Crystal, Space group, System, experiment, Functional, Cell volume per atom [Å³/atom]
beta-InSe, P63/mmc, +1.6% biaxial strain in the (0001) plane, -, PBE+D3, 31
WO3, Pm-3m, -1% uniaxial strain along [110], unstrained WO3 (P21/c): volume 13.22 Å³/atom (diffraction), DFT-r2SCAN, 14